Measurements on GaTe (P63/mmc) find a smallest direct gap of 1.45 eV (film, optical transmission). When a 2D sheet of hexagonal gallium(II) telluride (P63/mmc, No. 194) (3 layers) is calculated with PBE+D3(BJ), the theoretical band-gap energy is 0.53 eV. We ran HSEsol on a (11-20) slab of Al2 C1 S1 (R3m, No. 160) (3.5 Å film) and found that its theoretical band-gap energy is 2.69 eV. When ordered SnS1.75Se0.25 (Pm, No. 6) is calculated with PET-MAD-S 1.6+D3(BJ) (machine-learned potential), the softest optical mode frequency at q = 0 (negative if unstable) is 67.77 cm^-1. We ran LDA on Ge4 O1 S1 Se1 Te1 (Pm, No. 6) and found that its theoretical band-gap energy is 0.31 eV. In experiments on Fe1 Ni3 (Pm-3m), the volume is 11.14 Å³/atom (diffraction). We ran GGA-PBEsol on Fe1 Ni3 (Fm-3m, No. 225) and found that its V/N is 10.7 Å^3/atom. We ran GGA-PBEsol on a (100) slab of rutile titania (4.6 Å film) and found that its average nearest-neighbor distance ⟨dNN⟩ is 1.816 Å, its slab thickness between the outermost nuclei is 4.092 Å and its smallest interatomic separation is 1.806 Å. When the (11-20) surface of GaInAsSb (P3m1) (6.6 Å film) is calculated with HSE, the ionization potential is 5.43 eV. We ran r²SCAN on Al4 As6 In3 P1 (Cm, No. 8) (remark: doubtful: it includes the strain energy of another functional's geometry) and found that its ΔEf is -0.52 eV/atom.